First-principles data

At the r²SCAN level, BaCd4Al2 (I4/mmm) shows an E_p,mid/E_p,max of the three principal plasma energies of 1, a solar absorptivity of a planar surface of 24 %, a T_vis (daylight, 10 nm thick film) of 17 %, a Q_LSP (−ε′/ε″) at 350 nm of 1.74, an optical reflectivity at a wavelength of 350 nm of 75 % and a polarization contrast in reflectance at 350 nm of 2 points.
According to r²SCAN, hexagonal V3GeC2 (P63/mmc, No. 194) has a net magnetization of 0.00 μB/atom.
According to r²SCAN, cubic Sc20Zr7N26 (Fm-3m, No. 225) has an E_f of -2.12 eV atom⁻¹.
At the r²SCAN level, monoclinic MgTi5N6 (C2/m, No. 12) shows a r2SCAN square-wire resistivity ρ (w = 8 nm, T = 300 K) of 34.4 uOhm cm.
According to HSE06, chalcopyrite CuBS2 has a calculated VBM–CBM gap of 2.74 eV. In the lab, CuBS2 (I-42d) shows an optical gap of 3.61 eV (at an unstated temperature, by diffuse reflectance, on a powder).
According to r²SCAN+U, Mg2VO3 (C2/m) has a calculated minimum vertical gap between the valence and conduction bands of 2.70 eV.
According to Boltzmann equation in PET-MAD, on a structure that the potential relaxed and DFT didn't, K4Tl4Al6Si6O24ClF (P23) (temperature: 300) has a relative weight of the four-phonon channel in the scattering of phonons that carry heat, from MLIP-based Boltzmann transport at 300 K of 11.4 %, a phonon MFP at 50% of cumulative κ_L at 300 K from the Boltzmann transport equation with an MLIP of 1.5 nm, a κ_ph(300 K) along a from Boltzmann transport with a machine-learned force field of 1.06 W m⁻¹ K⁻¹, a κ_L along b at 300 K (BTE, MLIP) of 1.06 W m⁻¹ K⁻¹ and a lattice thermal conductivity along the c axis at 300 K (BTE, MLIP) of 1.06 W m⁻¹ K⁻¹.
At the HSE06 level, cubic KBaSb (F-43m, No. 216) shows a calculated VBM–CBM gap of 1.77 eV.
According to r²SCAN with independent particles and G0W0's gap, triclinic Zr4O7(O2) (P1, No. 1) has an Abbe value of 42.8, a variation of the optical absorption onset with polarisation of 0.25 eV, an ion-clamped dielectric constant within the independent-particle approximation (IPA) of 4.46, a theoretical maximum solar cell efficiency for a film 500 nm thick of 0.0 % and an abs. coeff. (230 nm) of 0.00 per μm.
According to r²SCAN+rVV10, tetragonal Mg3GeSe4 (P4/nmm, No. 129) has a volume of 20.8 Å³ per atom.
According to r²SCAN, orthorhombic YTaRu3OsSn2 (Pmm2, No. 25) has an E_f of -0.39 eV atom⁻¹.
At the derived from AMSET without the carriers' screening of phonons (r²SCAN's bands fitted to HSE06's, with spin-orbit coupling), and from the phonons' Boltzmann equation (r²SCAN+rVV10) level, pyrite-type CdS2 (temperature: 300) shows a maximum n-type thermoelectric figure of merit at 900 K (κ_L scaled from 300 K) of 0.92.
According to r²SCANh, tetragonal Tl2BaO4 (I4/m, No. 87) has an E_f of -1.27 eV atom⁻¹.
At the PBEsol, with HSE06's band energies level, Nd2O3 (P-3m1) (carriers: electrons) shows a μ_e (best axis, full e–ph matrix elements) of 33 cm² V⁻¹ s⁻¹, an ab-plane electron mobility μ_e for tetragonal, trigonal or hexagonal symmetry of 33 cm² V⁻¹ s⁻¹, a μ_e ∥ c in a uniaxial crystal of 27 cm² V⁻¹ s⁻¹, a weighted electron mobility μ(m*_DOS/m_e)^(3/2) of 42 cm² V⁻¹ s⁻¹, an electron momentum relaxation time of 14 fs and an absolute value of the Seebeck coefficient S at n = 10¹⁸ cm⁻³ (n-type, same model) of 460 uV/K.
According to r²SCAN, Li2ZnGa (P-43m) has a net magnetization of 0.00 μB/atom.
At the r²SCAN+D4 level, orthorhombic TiTe5 (Cmcm, No. 63) shows a compression modulus of 24 GPa.
According to r²SCAN, rhombohedral MoO2Cl2 (R32, No. 155) has an E_f of -1.62 eV atom⁻¹. Experimentally, MoO2Cl2 (phase not stated) has a formation enthalpy of -173 kcal/mol.
According to PBEsol, IrB (P-6m2) has a volume of 10.6 Å³ per atom.
At the r²SCAN level, a tetragonal Pb2ThZrO6(113) slab (P4bm, No. 100) shows a surface energy γ of 0.52 J/m2.
At the HSE06 level, orthorhombic LaBiO2Te (Cmcm, No. 63) shows a calculated VBM–CBM gap of 1.58 eV.
According to r²SCAN, monoclinic TlBaLaSc2Se2S4 (Cc, No. 9) has a theoretical density of 5.02 g cm⁻³, an E_compound − E_competing phases of 63 meV per atom and a cohesive energy (E_coh) of 5.01 eV atom⁻¹.
According to r²SCAN, trigonal Mn5Fe2H13 (P-31c, No. 163) has a largest site-resolved magnetic moment of 3.73 μB, a magnetization of 0.00 T, an absolute spin polarisation at the Fermi level of 0.00 % and a magnetic energy difference ΔE = E_other − E_FM (lowest-energy other order) of -163 meV per magnetic atom.
At the r²SCAN level, monoclinic Cs6Cu2Si2Te7Se (Pm, No. 6) shows an ε_elec from r2SCAN of 4.52.
According to r²SCAN+rVV10, monoclinic Ag2Al2Te3S (C2, No. 5) has an E_f of -0.50 eV atom⁻¹.
At the HSE06 level, orthorhombic In2Ga3O6N (Imm2, No. 44) shows a calculated VBM–CBM gap of 2.50 eV.
At the r²SCAN level, W3O8 (Pbam) shows a G of 100 GPa and a Young's modulus of elasticity of 259 GPa.
According to AMSET without the carriers' screening of phonons (r²SCAN's bands fitted to HSE06's, with spin-orbit coupling), cubic ZrAuIn (F-43m, No. 216) (temperature: 900, bands: hse06, carriers: holes, doping: 19) has a Fröhlich scattering fraction for holes in the impurity-free crystal at 900 K of 79 % and a Fröhlich scattering rate for holes in the pristine material at 900 K of 35.7 per ps.
At the PBEsol level, hexagonal La6AuIn2 (P-62m, No. 189) shows an E_f of -0.42 eV atom⁻¹.
At the r²SCAN+rVV10 level, Sr3Ag8TiNb3O13 (P4/n) shows a polarization contrast in reflectance at 633 nm of 12 points.
According to Meep, on PBEsol, tetragonal YOs2Ge2 (I4/mmm, No. 139) (gap: HSE06) has a mask-induced best-focus difference between two pitches of 5.2 nm and a dense-line contrast of the mask of 96.8 %.
At the PBE0 level, NaScTi2O6 (P21/m) shows an ε_∞ of 3.50, a lowest optical phonon frequency ω_opt(Γ) of 111 cm-1 and a highest phonon frequency at Γ with the non-analytical term correction of 864 cm-1.
According to r²SCAN, trigonal Li5Ag4GeSb2 (P3m1, No. 156) has a theoretical density of 6.23 g cm⁻³, an E_compound − E_competing phases of 58 meV per atom, a cohesive energy (E_coh) of 2.71 eV atom⁻¹ and a total density of states (TDOS) at E_F of 0.15 per eV per atom.